Computed values

PtMo2Se4Te2 (space group P-6m2) was studied in rev-vdW-DF2, where its formation enthalpy equals -0.4 eV per atom. Within LDA, Mn3P4 (space group Immm) is found to have a DOS within ~0.2 eV of EF of 0.598 states/eV per atom, a spin polarization ratio near the Fermi energy of 0.76 % and a largest atomic spin magnetic moment of 3.439 μ_B. K2SrPbGe2O7 (space group P3) was studied in HSE06, where its computed bandgap equals 4.8 eV. When unstrained CuGaO2 (Pna21) is measured, the volume is 11.90 Å³/atom (293 K, diffraction). β-CuGaO2 (-0.8% equibiaxial strain in (010)) was studied in PBEsol, where its atomic volume equals 12 Å3/atom. Within r2SCAN, LiZrRhSn (space group F-43m) is found to have a bulk modulus K of 134 GPa. Within GLLB-SC, Cu4ScInAl2S4Se4 (space group C2) (+2% equibiaxial strain in (100)) is found to have a conduction-band effective mass of 0.20 m_0. Cd5ZnSe5Te (space group P3) was studied in Stillinger-Weber (force field), where its second-order elastic constant C44 equals 26.98 GPa, its VRH Poisson's ratio equals 0.272, its polycrystalline P-wave velocity equals 4.034 km/s, its S-wave velocity of the polycrystalline material equals 2.257 km/s and its elastic Debye temperature θD equals 247.1 K. Y6AlN7 (space group I4/mmm) (using the Sc6AlN7 cell parameters) was studied in mBEEF, where its DOS within ~0.4 eV of EF equals 0.073 states/eV per atom. Within HSE06, AgZnSeH (space group R-3m) is found to have a formation enthalpy of -0.1 eV per atom. Within BLYP, Al8N4AsP3 (space group Cm) (+1.5% uniaxial strain along [010]) is found to have a computed bandgap of 0.2 eV. PtS2O8 (space group C2/m) was studied in r²SCAN+rVV10, where its photon energy at which the absorption coefficient reaches 10 μm⁻¹ equals 2.798 eV, its R at 589 nm equals 15.45 %, its n at 589 nm equals 2.295, its k (589 nm) equals 0.000, its n at 193 nm equals 1.546 and its k (193 nm) equals 0.150. Within LAK, Rb5LiSbAs (space group R3m) is found to have a reciprocal of the direction-averaged inverse hole effective mass of 1.356 m_0.